Q: What does PBEsol give for the (101) face of BaMn$_2$Sb$_2$ (#139) (thickness t = 8.4 Å) (remark: not the ground state)?
A: The vacuum work function is 3.18 eV.

Task: estimate the PBE result for the (001) face of MnP-type ZrTe (thickness t = 10.6 Å).
Answer: vacuum work function 3.77 eV

Task: estimate the PBE result for a (111) film of Cu (about 10 Å thick).
Answer: vacuum work function 4.83 eV

Q: What does PBE give for the (100) surface of RuSeTe (Pmn21) (7.9 Å film)?
A: The vacuum work function is 4.79 eV.

Task: estimate the PBE result for a film, in (001) orientation, of TiSe (thickness of about 9 Å, with substitution of the outermost Se by S).
Answer: vacuum work function 3.88 eV

Q: What does PBEsol give for the (10$\bar{1}$0) face of LuTe (#194) (thickness t = 10.4 Å)?
A: The vacuum work function is 3.51 eV.

Q: What does r2SCAN give for the (110) surface of RuNiAl2 (P4/mmm) (6.3 Å film)?
A: The vacuum work function is 4.84 eV.

Task: estimate the rev-vdW-DF2 result for a free-standing 2D crystal of NbWSe$_4$ (#12) (1-layer slab).
Answer: vacuum work function 5.47 eV

Task: estimate the r2SCAN result for the (11$\bar{2}$0) face of CoNiCu (#156) (thickness t = 3.7 Å).
Answer: vacuum work function 4.35 eV

Task: estimate the PBEsol result for the (010) surface of Fe5CoNi2 (Cmm2) (3.8 Å film).
Answer: vacuum work function 4.89 eV

Task: estimate the PBEsol result for the (10-11) surface of hcp Y (P63/mmc) (5.4 Å film).
Answer: vacuum work function 3.21 eV
In the lab, Y (hcp, P63/mmc) shows a work function of 3.1 eV (polycrystal).

Task: estimate the LDA result for the (0001) face of hcp Sc (thickness t = 20.6 Å).
Answer: vacuum work function 3.60 eV
Experiment gives Sc (P63/mmc) a work function of 3.5 eV.

Q: What does optB88-vdW give for the (10$\bar{1}$1) face of hcp Rh (#194) (thickness t = 10.4 Å)?
A: The vacuum work function is 5.08 eV.
When Rh (phase not stated) is measured, the work function is 4.8 eV (value at 0 K, vacuum thermionic emission).

Task: estimate the PBEsol result for the (100) face of Sr$_2$Bi (#139) (thickness t = 10.1 Å).
Answer: vacuum work function 2.48 eV

Q: What does PBE+D3(BJ) give for the (11-20) surface of SiPb (P63mc) (6.6 Å film)?
A: The vacuum work function is 4.73 eV.

Q: What does PBEsol give for the (11$\bar{2}$0) face of SnCd$_2$Se$_2$Te (#164) (thickness t = 6.3 Å)?
A: The vacuum work function is 4.56 eV.

Q: What does PBEsol give for a free-standing 2D crystal of WMoTe$_4$?
A: The vacuum work function is 4.45 eV.

Q: What does LDA give for the (010) face of TaVF (#8) (thickness t = 4.6 Å)?
A: The vacuum work function is 3.92 eV.

Task: estimate the WC result for the (001) face of Co$_2$GeSi (#4) (thickness t = 9.0 Å).
Answer: vacuum work function 4.42 eV

Task: estimate the r2SCAN result for the (010) face of TaNbCN (#8) (thickness t = 4.5 Å).
Answer: vacuum work function 4.14 eV

Task: estimate the PBE result for the (010) face of CrVP$_2$ (#44) (thickness t = 6.3 Å).
Answer: vacuum work function 4.76 eV

Q: What does revPBE give for the (100) surface of C54 TiGe2 (Fddd) (4.9 Å film)?
A: The vacuum work function is 4.49 eV.

Task: estimate the PBEsol result for the (0001) surface of TaNb2Ru9 (P-3m1) (6.7 Å film).
Answer: vacuum work function 4.82 eV

Q: What does PBEsol give for the (010) face of Ti$_3$SeS$_2$ (#8) (thickness t = 8.2 Å)?
A: The vacuum work function is 3.74 eV.